First-principles data

Co2Al2SiGe (Imma) by DFT-r2SCAN → volume per atom 13.6 Å3/atom
Pd3AgAuSn (Pm) by DFT-r2SCAN → volume per atom 16.6 Å3/atom
PbB2HfSe6 (R-3) by DFT (LDA) → volume per atom 23.9 Å3/atom
MgGa2Se2Te2 (C2), -1% biaxial strain in the (100) plane by BEEF-vdW → volume per atom 30.0 Å3/atom
manganese telluride (MnTe) (#36), +2.4% uniaxial strain along [100] by DFT-HSE06 → volume per atom 32.6 Å3/atom [observed: unstrained MnTe (P63/mmc): volume 24.89 Å³/atom (diffraction)]
MgIn$_{2}$SnAs$_{4}$ (#121) by MACE-MPA-0+D3(BJ) (machine-learned potential) → volume per atom 28.1 Å3/atom
CsLiPbF6 (P312) by DFT-r2SCAN → volume per atom 19.1 Å3/atom
NbMoCo2 (Cmmm) by DFT-PBEsol → volume per atom 13.0 Å3/atom
InGa$_{2}$SbAs$_{2}$ (#8) by DFT-PBEsol → volume per atom 26.4 Å3/atom
Cd$_{3}$HgSTe$_{3}$ (#6), at 6 GPa by DFT-r2SCAN → volume per atom 29.3 Å3/atom
Al2Se5 (I4/m), +1% biaxial strain in the (001) plane by PET-MAD-S 1.6 (machine-learned potential) → volume per atom 25.7 Å3/atom
cinnabar (HgS) (P3221), +0.75% uniaxial strain along [0001] by SCAN+rVV10 → volume per atom 24.6 Å3/atom [observed: unstrained HgS (P3221): volume 23.55 Å³/atom (diffraction)]
Mg$_{3}$Zn$_{2}$O$_{5}$ (#71), at 4 GPa by DFT-PBEsol → volume per atom 9.3 Å3/atom
Hf$_{4}$AuZnN$_{2}$ (#187) by MS-PBEl → volume per atom 15.6 Å3/atom
Cu2ZnGeS3Te (Cm) by DFT-HSE06 → volume per atom 20.8 Å3/atom
InGa3As2Sb2 (R3m), +1.5% biaxial strain in the (11-20) plane by PET-OMat-S (machine-learned potential) → volume per atom 29.0 Å3/atom
half-Heusler titanium cobalt antimonide (#216), +2.4% biaxial strain in the (001) plane by DFT (LDA) → volume per atom 16.5 Å3/atom
Hf$_{2}$NiGa$_{3}$ (#166) by optPBE-vdW → volume per atom 16.2 Å3/atom
GaAl$_{2}$P$_{3}$ (#44), +2% biaxial strain in the (001) plane by DFT-PBEsol → volume per atom 20.7 Å3/atom
ZnPt$_{2}$In (#25) by DFT-PBEsol → volume per atom 15.8 Å3/atom
Zn$_{2}$PbGeP$_{4}$ (#82) by DFT (LDA) → volume per atom 20.8 Å3/atom
Ga$_{2}$Al$_{3}$P$_{3}$As$_{2}$ (#44) by DFT-PBEsol → volume per atom 21.3 Å3/atom
Rb$_{2}$KTcO$_{4}$ (#82), at 7.5 GPa by DFT-r2SCAN → volume per atom 17.0 Å3/atom
SrZn$_{2}$As$_{2}$ (#139) by DFT-PBEsol → volume per atom 21.0 Å3/atom
beta-copper(I) tetraiodomercurate(II), +3% uniaxial strain along [001] by DFT (LDA) → volume per atom 31.5 Å3/atom [observed: unstrained Cu2HgI4 (I-42m): volume 32.45 Å³/atom (diffraction)]
Zr$_{2}$RhZn (#225) by DFT-r2SCAN → volume per atom 18.1 Å3/atom
C$_{2}$H$_{3}$AgClN (#11) by rVV10 → volume per atom 13.5 Å3/atom
h-BN (P63/mmc) by GFN1-xTB (tight binding) → volume per atom 9.3 Å3/atom [observed: volume 9.04 Å³/atom (diffraction)]
TiCrSi$_{4}$C$_{6}$ (#25) by DFT-r2SCAN → volume per atom 10.9 Å3/atom
SnTi$_{2}$Se$_{6}$ (#12) by r²SCAN+rVV10 → volume per atom 24.2 Å3/atom
ZnGeTe$_{2}$ (#156) by rev-vdW-DF2 → volume per atom 28.5 Å3/atom
Mg2Ta2O7 (Fd-3m) by DFT-r2SCAN → volume per atom 12.0 Å3/atom